DFT results

PET-OMat-S (machine-learned potential) predicts that ZnGePAs (space group Cc) has a bulk modulus B of 65 GPa. PET-OMat-S (machine-learned potential) gives BaSr$_3$Pd (space group Pm$\bar{3}$m) (remark: without LO-TO splitting) a highest optical phonon frequency at Γ of 121 1/cm. GGA-PBEsol gives Zr3BC3 (space group P4/mmm) an average DOS within approximately ±0.2 eV of the Fermi level of 0.234 states/eV per atom, a Voigt–Reuss–Hill shear modulus of 139.3 GPa, a modulus of elasticity (Hill average) of 342.7 GPa, a C$_{11}$ of 407.4 GPa, a C$_{12}$ of 143.6 GPa and a C$_{13}$ of 73.92 GPa. PET-OMAD-S+D3(BJ) (machine-learned potential) predicts that ZnSb$_2$Te (space group R3m) has a Voigt–Reuss–Hill shear modulus of 22.44 GPa, a modulus of elasticity (Hill average) of 57.32 GPa, a C$_{11}$ of 69.96 GPa, a C$_{12}$ of 31.35 GPa, a C$_{13}$ of 25.65 GPa and a C$_{33}$ of 81.46 GPa. r²SCAN predicts that CeNiGe$_3$ (space group Fmm2) has a magnetization M of 0.20 μ_B/atom. HSE gives NbMo$_5$W$_2$ (space group P$\bar{4}$m2) a theoretical E$_g$ of 0.00 eV. DD-r²SCANH predicts that Lu$_2$S$_2$Te (space group Immm) (on the lattice of Sc2S2Te) has a theoretical min. direct gap of 2.726 eV. HSEsol gives ZnIn$_3$AsTe$_4$ (space group P1) a theoretical E$_g$ of 1.33 eV. HSE gives NiPt$_2$Rh (space group P4/mmm) a volume of 14.0 Å3/atom. GGA-PBEsol gives Ca2IrCuN2 (space group Pmmm) a bulk modulus B of 116 GPa. r²SCAN predicts that Th$_2$NAsO (space group P3m1) (+1% biaxial strain in the (0001) plane) has a volume of 20.2 Å3/atom. GGA-PBEsol predicts that TaPt (space group Cmcm) (+3% biaxial strain in the (010) plane) has a lowest zone-centre optic mode frequency (negative when imaginary) of 73.74 1/cm. r²SCAN gives MnAg$_2$AuS$_4$ (space group I$\bar{4}$2m) (+1% biaxial strain in the (001) plane, other dimensions held) a magnetization M of 0.27 μ_B/atom. GGA-PBEsol predicts that AlB2-type zirconium diboride has a resistivity ρ at 300 K of 4.8 μΩ-cm. As measured, it has a resistivity of 9.2 μΩ cm (hexagonal). GGA-PBEsol predicts that YScInN$_3$ (space group Imm2) has a volume of 12.7 Å3/atom. PBEsol+SOC gives WMoIrCu (space group Pmmm) an average DOS within approximately ±0.2 eV of the Fermi level of 0.887 states/eV per atom. HSEsol gives SrZrSi2O7 (space group C2) a theoretical min. direct gap of 6.511 eV. HSE gives ZnAg (space group I4$_1$/amd) a ΔH$_f$ of -0.06 eV per atom. In the lab, ZnAg (Pm-3m) shows a formation enthalpy of -13 kJ/mol. HSE predicts that Ca$_4$Au$_4$AsP$_3$ (space group Imm2) has a ΔH$_f$ of -0.94 eV per atom. SevenNet-l3i5 (machine-learned potential) gives LaPdBi$_2$ (space group P4/nmm) a C$_{44}$ of 14.96 GPa, a Poisson's ratio (Voigt–Reuss–Hill average) of 0.359, a longitudinal sound velocity v$_l$ (polycrystalline) of 2.790 km/s, a v$_t$ (polycrystal) of 1.309 km/s and a θ$_D$^el of 144.8 K. r²SCAN+D3(BJ) predicts that Ti$_2$SnSe$_6$ (space group P$\bar{3}$m1) (on the lattice of Hf2SnSe6) has a ⟨d$_{NN}$⟩ of 2.638 angstrom and a mean bond length between the Ti site and its 6 nearest neighbours of 2.606 angstrom. HSE predicts that CdInAsTe (space group R3m) has a theoretical E$_g$ of 0.35 eV. rigid-ion Morse (force field) gives Mg3SrO4 (space group Cmmm) a volume of 11.4 Å3/atom. PET-OMat-S (machine-learned potential) gives NbZr$_4$TiN$_6$ (space group P4mm) a C$_{44}$ of 91.99 GPa, a Poisson's ratio (Voigt–Reuss–Hill average) of 0.283, a longitudinal sound velocity v$_l$ (polycrystalline) of 7.625 km/s, a v$_t$ (polycrystal) of 4.196 km/s and a θ$_D$^el of 615.1 K.